Formula, Space group, Case, experiment, Functional, Remark, Result
monoclinic Ag₅BiTe₆, C2/m, "(010) slab, 18.6 Å thick", -, r2SCAN+SOC, -, work function 4.84 eV
orthorhombic RbSb, P2₁2₁2₁, "(001) slab, 12.7 Å thick", -, HISS, -, electron affinity 1.10 eV
monoclinic In₃NPSb, Cm, -, -, r²SCAN, -, density of states within about 0.4 eV of the Fermi level 0.120 states/eV per atom
monoclinic CdZn₃S₂Te₂, Pm, -, -, HSE, -, theoretical widest gap near the Fermi level 1.323 eV; theoretical gap between filled and empty levels 1.323 eV
rhombohedral Zr₆CI₁₂, R3̄, "neutral vacant iodine site (VI) (2-fold site), 38-site supercell, all Δμ = 0 relative to the elemental phases", -, r2SCAN+rVV10, -, defect formation energy 3.33 eV
orthorhombic CsZnCd₃PAs₂, Fmmm, -, -, N12, doubtful: the gap is so narrow that the bands may be inverted, mean electron mass 0.20 m_e
monoclinic Ni₂Ge₃O₈, C2/m, "(110) slab, 9.8 Å thick", -, HSE, -, surface energy 1.25 J/m2
Cs2RbK2CuSb2, R-3m, "Sr substituting for Rb, 1 in 4", -, r²SCAN, -, lattice constant a 6.259 Å; lattice constant c 28.44 Å; change in volume per atom 2.143 %
orthorhombic TiMn₂Ga₃, Cmmm, "(100) slab, 3.8 Å thick", -, GGA-PBEsol, doubtful, work function 4.29 eV
orthorhombic antiperovskite Sr₃SiO, -, "arsenic-on-silicon substitution (AsSi), substitution level 1/8", -, LDA, doubtful, net spin moment of the cell 0.017 μB; largest spin moment on one atom 0.001 μB
orthorhombic manganese aluminum germanide, Pnma, -, "MnAlGe (P4/nmm): band gap 0 eV (metallic, no gap)", HSE, -, theoretical widest gap near the Fermi level 1.683 eV; theoretical gap between filled and empty levels 1.683 eV
hexagonal Ti₄CrAlC₂, P6̄m2, "(112̄0) slab, 6.0 Å thick", -, GGA-PBEsol, doubtful, mean distance to the nearest neighbour 2.113 Å; distance between the film's outermost nuclei 4.462 Å; shortest distance between two atoms 1.964 Å
tetragonal Fe₃Co₄, I4/mmm, -, -, PBEsol+DMFT, -, theoretical band gap 0.00 eV
FeAuSb4, P21/c, "(010) surface, 12.8 Å film", -, SCAN+rVV10, doubtful, work function 4.35 eV
tetragonal NbCoAl₅, P4/mmm, "neutral vacant niobium site (VNb), 28-site supercell, all Δμ = 0 relative to the elemental phases", -, LDA, doubtful: it includes the strain energy of another functional's geometry, defect formation energy 0.63 eV
hexagonal Sr₃Ca₂Sb₃, P6₃/mcm, "neutral vacant antimony site (VSb), 32-site supercell, all Δμ = 0 relative to the elemental phases", -, HSE, doubtful: it includes the strain energy of another functional's geometry, defect formation energy 3.43 eV
LiLa2FeO6, R-3, "Cr substituting for Fe, 1 in 4", -, r2SCAN+rVV10, not the ground state, net spin moment of the cell 10 μB; largest spin moment on one atom 2.452 μB
orthorhombic K₂Li₂SnTe₄, Fmm2, -, -, LDA, -, hole mass (harmonic mean over directions) 0.615 m_e
monoclinic Pd₁₀ZnAg, C2/m, -, -, HSE, -, energy of formation -0.18 eV/atom
Bi2Si3O9, P63/m, "Ir substituting for Si, 1 in 6", -, GGA-PBEsol, -, theoretical gap between filled and empty levels 0.560 eV
trigonal CoAuCuSn₃, P3̄m1, -, -, PET-OMat-S (machine-learned potential), -, volume 19.7 Å³/atom
Fe3Co4Ni5, P2/m, -, -, TM, -, density of states within about 0.4 eV of the Fermi level 0.742 states/eV per atom; spin polarisation near the Fermi level -52.50 %; largest spin moment on one atom 2.801 μB
BaTa2Se5S, Cm, -, -, GGA-PBEsol, -, theoretical band gap 0.72 eV
cubic CrIr₃, Pm3̄m, "(311) slab, 3.4 Å thick", -, GGA-PBEsol, -, surface energy 3.41 J/m2